Calculations on Tl4PbO3 (P3m1) with DFT (r2SCAN) yield a volume per atom of 23.0 Å3/atom.

With hybrid DFT (HSE06), we obtain for SrCaSi<sub>2</sub>N<sub>4</sub> (P2<sub>1</sub>, monoclinic) a computed E<sub>g</sub>^dir of 5.14 eV.

Calculations on Rb<sub>4</sub>MgI<sub>6</sub> (Im-3m, cubic) with hybrid DFT (HSE06) yield a computed E<sub>g</sub>^dir of 4.55 eV.

With DFT (PBE), we obtain for RbICl (C2/m, monoclinic) a magnetic moment of 0.00 μ_B/atom.

With hybrid DFT (HSE06), we obtain for rubidium lead fluoride (R3c, rhombohedral) a computed E<sub>g</sub>^dir of 5.51 eV, a mass per unit volume of 5.42 g/cc and an energy relative to competing phases of -20 meV per atom.

Calculations on V2TcO6 (C2/m) with DFT (r2SCAN) yield a mass per unit volume of 5.34 g/cc, an energy relative to competing phases of 11 meV per atom, a cohesive energy (E<sub>coh</sub>) of 5.93 eV/atom and an electronic density of states at the Fermi level N(E<sub>F</sub>) of 0.09 per eV per atom.

With AFQMC on cohesion (against r2SCAN), we obtain for Li2CaBeN2 (Pnnm) an AFQMC correction to E<sub>coh</sub> of -0.08 eV/atom.

Calculations on Rb<sub>2</sub>Hg<sub>3</sub>S<sub>4</sub> (Ibam, orthorhombic) with DFT (r2SCAN) yield a mass per unit volume of 5.89 g/cc, an energy relative to competing phases of -43 meV per atom and a cohesive energy (E<sub>coh</sub>) of 2.34 eV/atom.

Calculations on vacancy-ordered double perovskite Cs2PdI6 with DFT (PBE) yield a mass per unit volume of 4.70 g/cc, an energy relative to competing phases of 10 meV per atom and a cohesive energy (E<sub>coh</sub>) of 2.25 eV/atom.

Calculations on MnVO<sub>4</sub> (P-1, triclinic) with DFT (PBE) yield an E<sub>form</sub> of -2.01 eV/atom.

Calculations on NaCuZnS<sub>2</sub> (P3m1, trigonal) with HSEsol yield an E<sub>form</sub> of -0.87 eV/atom.

Calculations on Li<sub>3</sub>GaP<sub>2</sub> (Cmce, orthorhombic) with hybrid DFT (HSE06) yield a computed E<sub>g</sub>^dir of 1.95 eV. Experimentally, it has a band gap of 2.18 eV (powder, UV-Vis reflectance).

Calculations on Ba<sub>3</sub>Pb<sub>4</sub>Te<sub>7</sub> (R3, rhombohedral) with r2SCAN+rVV10 yield a magnetic moment of 0.00 μ_B/atom.

Calculations on copper monotelluride (P2<sub>1</sub>/c, monoclinic) with r2SCAN+rVV10 yield a compression modulus of 57 GPa.

Calculations on Ti2VB2 (P4/mbm) with DFT (PBE) yield a mass per unit volume of 5.01 g/cc, an energy relative to competing phases of 57 meV per atom, a cohesive energy (E<sub>coh</sub>) of 6.32 eV/atom and an electronic density of states at the Fermi level N(E<sub>F</sub>) of 0.90 per eV per atom.

Calculations on La2LuMnO6 (P21/c) with DFT (PBE) yield a magnetic moment of 0.00 μ_B/atom.

Calculations on BaSr<sub>2</sub>WO<sub>6</sub> (R3, rhombohedral) with DFT (r2SCAN) yield a volume per atom of 15.4 Å3/atom.

Calculations on Li<sub>2</sub>TcI<sub>6</sub> (R-3, rhombohedral) with r2SCAN+rVV10 yield a computed energy gap of 1.17 eV.

Calculations on CaNbO<sub>3</sub> (P-1, triclinic) with hybrid DFT (HSE06) yield a computed E<sub>g</sub>^dir of 1.89 eV.

Calculations on lead metastannate (Pnma, orthorhombic) with DFT (r2SCAN) yield an E<sub>form</sub> of -1.55 eV/atom.

With r2SCAN+rVV10, we obtain for manganese(III) hydroxide (P1, triclinic) a maximum magnetic moment on an individual atom of 3.85 μB.

With r2SCAN+rVV10, we obtain for Cs<sub>4</sub>ZnSbCl<sub>3</sub> (P4/nmm, tetragonal) a volume per atom of 38.8 Å3/atom.

With DFT (r2SCAN), we obtain for LaGdNi<sub>2</sub> (Amm2, orthorhombic) an E<sub>form</sub> of -0.28 eV/atom.

With r2SCAN+rVV10, we obtain for CaBePCl (P-3m1) a magnetic moment of 0.00 μ_B/atom.

With hybrid DFT (HSE06), we obtain for Y<sub>3</sub>O<sub>3</sub>BrCl<sub>2</sub> (Pmmn, orthorhombic) a computed energy gap of 6.13 eV.

With DFT (r2SCAN), we obtain for Tl<sub>2</sub>GeO<sub>3</sub> (Pnma, orthorhombic) a volume per atom of 18.9 Å3/atom.

With G0W0 with the Bethe-Salpeter equation (from r2SCAN), we obtain for Ba<sub>3</sub>Se<sub>2</sub>Cl<sub>2</sub> (R-3m, rhombohedral) (remark: estimated for the indirect exciton, with the direct one at 4.20 eV) a computed G0W0+BSE optical gap of 4.01 eV.

With DFT (r2SCAN), we obtain for CsCuC<sub>2</sub> (P4<sub>2</sub>/mmc, tetragonal) a r2SCAN-calculated ε<sub>inf</sub> of 3.53.

Calculations on CoReF<sub>6</sub> (R-3, rhombohedral) with DFT (PBE) yield a magnetic moment of 0.00 μ_B/atom.

With r2SCAN with independent particles and G0W0's gap, we obtain for MgIn2S4 (Imma) (gap: G0W0, wavelength: 450, thickness: 500) a polarization-dependent absorption edge shift of 0.22 eV, an abs. coeff. (450 nm) of 3.67 per μm, a theoretical maximum solar cell efficiency for a film 500 nm thick of 11.9 % and a high-frequency dielectric constant ε<sub>∞</sub> in the independent-particle approximation of 5.71.

With HSE06 with spin-orbit coupling, we obtain for Cs<sub>3</sub>Sc<sub>2</sub>Br<sub>9</sub> (P-3m1, trigonal) an E<sub>g</sub>,dir − E<sub>g</sub> (HSE06+SOC) of 0.11 eV and an E<sub>g</sub>(HSE06) − E<sub>g</sub>(HSE06+SOC) of 0.12 eV.

Calculations on Cr<sub>3</sub>Hf<sub>4</sub>S<sub>8</sub> (C2/m, monoclinic) with DFT (r2SCAN) yield an E<sub>form</sub> of -1.37 eV/atom.